First-principles data

Q: What does r2SCAN meta-GGA give for ScTe5 [P-1]?
A: The formation energy is -0.48 eV atom⁻¹.

Q: What does r2SCAN meta-GGA give for GaCr₃N [P4̄m2, #115]?
A: The mean atomic volume is 12.5 Å³/atom.

Q: What does r2SCAN+rVV10 give for the (201) GaZnAgS₃ surface [P2₁, #4] (remark: perhaps lowered by a distortion)?
A: The γ_surf is 0.53 J/m2.

Q: What does r2SCAN meta-GGA give for the (103) Al₄PtNi₃ surface [P4/mmm, #123] (treated as non-magnetic)?
A: The γ_surf is 1.72 J/m2.

Task: estimate the derived from AMSET without the carriers' screening of phonons (r2SCAN's bands fitted to HSE06's, with spin-orbit coupling), and from the phonons' Boltzmann equation (r2SCAN+rVV10) result for GaAgTeSe [I2₁2₁2₁, #24].
Answer: ZT_max (p-type, T = 600 K, κ_ph scaled from 300 K) 1.13

Q: What does r2SCAN+rVV10 give for SnHgNa₂Se₄ [I4̄, #82]?
A: The mass per unit volume is 4.74 g/cc, the signed distance to the hull of all other phases (positive above) is 45 meV atom⁻¹ and the cohesive energy is 2.89 eV atom⁻¹.

Task: estimate the r2SCAN meta-GGA result for NiBe2 [Fddd].
Answer: mass per unit volume 5.00 g/cc, signed distance to the hull of all other phases (positive above) 19 meV atom⁻¹, cohesive energy 4.41 eV atom⁻¹ and DOS at E_F 0.24 per eV per atom

Task: estimate the r2SCAN meta-GGA result for AgNdAs₂ [P4/nmm, #129].
Answer: mean atomic volume 21.7 Å³/atom
In the lab, AgNdAs2 (Pmmn) shows a volume of 21.34 Å³/atom (diffraction).